Neutral antisite Y on the Sc sublattice in InScY2N4 [I-4m2] (32-atom cell, chemical potentials of the pure elements) was studied in DFT-PBE, where its defect formation energy equals 0.18 eV.

Si3GeSn2 [P3m1] was studied in DFT-PBEsol, where its bulk modulus equals 58 GPa.

Within PET-OMat-S (machine-learned potential), ZnHgCdTe3 [Imm2] is found to have a volume of 34.1 Å³ per atom.

The (100) face of NbTiB2 [Pmn21] (7.7 Å thin film) was studied in DFT-PBE, where its mean distance to the nearest neighbour equals 2.047 Å, its distance between the film's outermost nuclei equals 6.223 Å and its shortest distance between two atoms equals 1.736 Å.

Within PBE+D3(BJ), AlGaTeSe [Pm] is found to have a density of 4.625 g/cm³, a mean distance to the nearest neighbour of 2.515 Å, a mean distance from Al to its 4 nearest neighbours of 2.532 Å and a mean distance from Ga to its 4 nearest neighbours of 2.584 Å.

Experiment gives Ga0.5In0.5As (alloy, F-43m) a band gap of 0.72 eV (polycrystal, 300 K, direct, n = 5e16 to 2.5e18 cm-3, photoconductivity). Within HSEsol, the (11-20) surface of CuPt-ordered InGaAs2 [R3m] (4.2 Å film) is found to have a calculated band gap of 2.17 eV.

Within PBEsol+D3(BJ), the (100) surface of Al3As2Sb [Imm2] (4.1 Å film) (remark: doubtful: it includes the strain energy of another functional's geometry) is found to have a surface energy of 0.87 J/m².

A (10-10) slab of CdSe (about 15 Å thick, with sulfur in place of the outermost selenium) was studied in RPBE, where its electron affinity equals 4.48 eV.

Within DFT-PBE, a Zn atom occupying a Mg lattice site in spinel Rh2MgO4 (1 out of 4) (remark: doubtful: it includes the strain energy of another functional's geometry) is found to have a substitution energy of 2.29 eV.

The (110) face of thortveitite-type V2Cd2O7 (16.6 Å thin film) was studied in DFT (r2SCAN) (remark: doubtful: it includes the strain energy of another functional's geometry), where its surface energy equals 0.55 J/m².

The (11-20) face of SnSi3 [P3m1] (4.0 Å layer with hydrogen surface passivation) was studied in hybrid DFT (HSE06), where its ionization potential equals 5.95 eV.

Within DFT-PBEsol, PtPdGeSi [Pm] is found to have a density of states within about 0.4 eV of the Fermi level of 0.261 states/eV per atom and an energy of mixing from Pt2GeSi and Pd2GeSi in the Pmc21 structure of -11.97 meV/atom.

Within DFT-PBE, Ga2AlInO6 [R3] is found to have an energy of formation of -1.99 eV per atom.

Within DFT-PBEsol, the (100) face of AlLiBr4 [Cmmm] (12.6 Å thin film) is found to have a mean distance to the nearest neighbour of 2.459 Å, a distance between the film's outermost nuclei of 11.69 Å and a shortest distance between two atoms of 2.358 Å.

Experiment gives ZnLi (Fd-3m) a = 6.209 Å. NaTl-type ZnLi [Fd-3m] was studied in DFT-PBE, where its lattice constant a equals 6.164 Å.

Within DFT-PBE, the (010) face of Zr3CN2 [Immm] (6.9 Å thin film) is found to have a density of states within about 0.2 eV of the Fermi level of 0.304 states/eV per atom.